According to MACE-MPA-0 (machine-learned potential), tetragonal Ge1 Si3 (I-42d, No. 122) (uniaxially strained by -3% along [100]) has a strain-induced change in total energy of 4.702 meV per atom and a uniaxial stress σ (positive in tension) of -2.313 GPa.
At the rVV10 level, tetragonal Mn1 Sn1 Sr1 (P4/nmm, No. 129) shows a Γ-point frequency of the computational cell's topmost phonon branch of 184.8 cm⁻¹ and a largest local magnetic moment (spin contribution) of 3.815 μB.
At the DFT (LDA) level, rhombohedral As1 P1 Sn1 Zn1 (R3m, No. 160) shows a min. optical phonon freq. at Γ (imag. as negative) of 55.50 cm⁻¹.
According to DFT-HSE06, rhombohedral Pd1 Ti2 V3 (R-3m, No. 166) has a DOS near EF (about ±0.2 eV) of 0.584 states/eV per atom.
At the DFT-PBEsol level, cubic Ba4 C3 F1 (Pm-3m, No. 221) (lattice parameters set to Ba₄O₃F values) shows a DOS near EF (about ±0.2 eV) of 1.187 states/eV per atom.
According to DFT-r2SCAN, orthorhombic zirconium orthogermanate (Cmmm, No. 65) (-0.75% equibiaxial strain in (001)) has a volume per atom of 11.0 Å³/atom. Experimentally, unstrained ZrGeO4 (I41/a) has a volume of 10.41 Å³/atom (diffraction).
At the DFT-r2SCAN level, β1-Cu₃Al (Fm-3m, No. 225) (+2% [001] uniaxial strain, lateral dimensions fixed) (remark: without LO-TO splitting) shows a highest phonon wavenumber at q = 0 (without LO–TO splitting) of 291 cm⁻¹.
According to DFT-HSE06, tetragonal I1 La1 O4 Y2 (P4/mmm, No. 123) has a min. optical phonon freq. at Γ (imag. as negative) of -27.98 cm⁻¹.
According to DFT-r2SCAN, trigonal Ga2 Pt2 Sc1 Sr1 (P-3m1, No. 164) has a resistivity ρ at 300 K of 23.2 μΩ·cm.
At the MACE-MPA-0 (machine-learned potential) level, In4Au4BiSb3 (P-43m) shows a formation energy of -0.11 eV/atom.
According to BEEF-vdW, cubic In1 La1 Sn1 Sr1 (F-43m, No. 216) has a c44 of 28.61 GPa and a Voigt-Reuss-Hill Poisson ratio ν_VRH of 0.314.
According to DFT (LDA), Pd (Fm-3m) has a volume per atom of 14.1 Å³/atom. When it is measured, the volume is 14.75 Å³/atom (diffraction).
At the evGW0@r²SCAN level, tetragonal I1 O2 Pb1 Sb1 (I4mm, No. 107) shows a calculated bandgap of 2.28 eV. When I1 O2 Pb1 Sb1 (alloy, I4/mmm) is measured, the band gap is 2.48 eV (UV/Vis diffuse reflectance).
At the DFT-PBEsol level, RbKCaH4 (I4mm) shows a B0 of 20 GPa.
At the DFT-PBEsol level, CaLuRh2 (P4/mmm) shows a min. optical phonon freq. at Γ (imag. as negative) of 102.9 cm⁻¹, a phonon resistivity ρph perpendicular to c at T = 300 K of 3.390 μΩ·cm, a ρph(300 K) along c of 3.582 μΩ·cm, an electron-phonon coupling constant λ of 0.093 and an electronic mean free path ℓ at 300 K of 39.72 nm.
At the DFT-r2SCAN level, AgInZrSe3 (P21/m) (remark: without LO-TO splitting) shows a highest phonon wavenumber at q = 0 (without LO–TO splitting) of 227 cm⁻¹.
At the DFT-HSE06 level, monoclinic Au2 Cs2 Se1 Te3 Zn2 (Cm, No. 8) shows a crystallographic density Dx of 6.009 g/cm³, a mean nearest-neighbour distance of 2.788 Å, a unit-cell parameter a of 14.60 Å, a lattice constant b of 6.690 Å, a lattice constant c of 7.093 Å and a cell angle beta (conventional cell) of 92.72 degrees.
According to DFT-PBEsol, trigonal Be4 Pb2 S3 Se3 (P3m1, No. 156) (remark: without LO-TO splitting) has a highest phonon wavenumber at q = 0 (without LO–TO splitting) of 537 cm⁻¹.
According to DFT-r2SCAN, antifluorite Li2Te (Fm-3m) (-1.5% biaxial strain in the (001) plane, other dimensions held) has a mean nearest-neighbour distance of 2.792 Å, a minimum distance from Li to its nearest neighbors of 2.792 Å and a longest center-to-vertex distance in the Li coordination polyhedron of 2.792 Å.
According to DFT-PBEsol, hexagonal Li1 Na2 Sb1 (P6₃/mmc, No. 194) has a B0 of 23 GPa.
At the DFT-PBEsol level, hexagonal Ga2 Ge1 Rb2 Si1 (P-6m2, No. 187) shows an isotropic shear modulus μ (Hill approximation) of 23.89 GPa, a VRH-averaged elastic modulus E of 57.73 GPa, a c11 of 102.4 GPa, a c12 of 26.15 GPa, a c13 of 4.99 GPa and a c33 of 47.88 GPa.
According to OFR2, monoclinic Ge9 Sn1 (Cm, No. 8) has a calculated bandgap of 0.00 eV. In the lab, Ge0.9Sn0.1 (alloy, Fd-3m) shows a smallest direct gap of 0.53 eV (film, 59 nm, 82 K, photovoltage spectroscopy).
At the DFT-PBEsol level, monoclinic Ag2 Al2 S1 Se1 Te2 (C2, No. 5) shows an electron effective mass m* of 0.15 m_e.
At the PET-OMAD-S (machine-learned potential) level, Zr2Ir2BiSb (P-4m2) shows a volume per atom of 21.3 Å³/atom.
According to DFT (LDA), tetragonal Ag2 Hg1 S4 Si1 (I-42m, No. 121) (remark: doubtful: the gap is so narrow that the bands may be inverted) has an electron effective mass m* of 0.12 m_e.
According to HISS, hexagonal Ni1 O2 Sn1 (P6₃/mmc, No. 194) (remark: not the ground state) has a magnetic moment per atom of 0.50 Bohr magnetons per atom.
According to rMS-RPBEl, tetragonal Cd1 Mg2 Zr2 (I4/mmm, No. 139) has a formation energy of -0.04 eV/atom.
At the HSEsol+SOC level, orthorhombic In1 Mg1 Zr2 (Cmmm, No. 65) shows a DOS near EF (about ±0.2 eV) of 0.566 states/eV per atom and a mean carrier speed at the Fermi energy of 4.313 10⁵ m/s.
At the B3PW91 level, tetragonal Ca1 Cd1 N4 Si2 (I-4, No. 82) shows a calculated direct band gap of 4.373 eV.
At the HISS+SOC level, tetragonal Ta4 Ti1 W5 (P4/mmm, No. 123) shows a DOS near EF (about ±0.2 eV) of 0.787 states/eV per atom.
According to DFT-PBEsol, trigonal C1 Ga2 N1 V4 (P-3m1, No. 164) has a B0 of 193 GPa.
According to DFT-r2SCAN, tetragonal Na1 P1 Pt1 S4 (I4/mcm, No. 140) (at a pressure of 0.5 GPa) has a static k value of 7.4.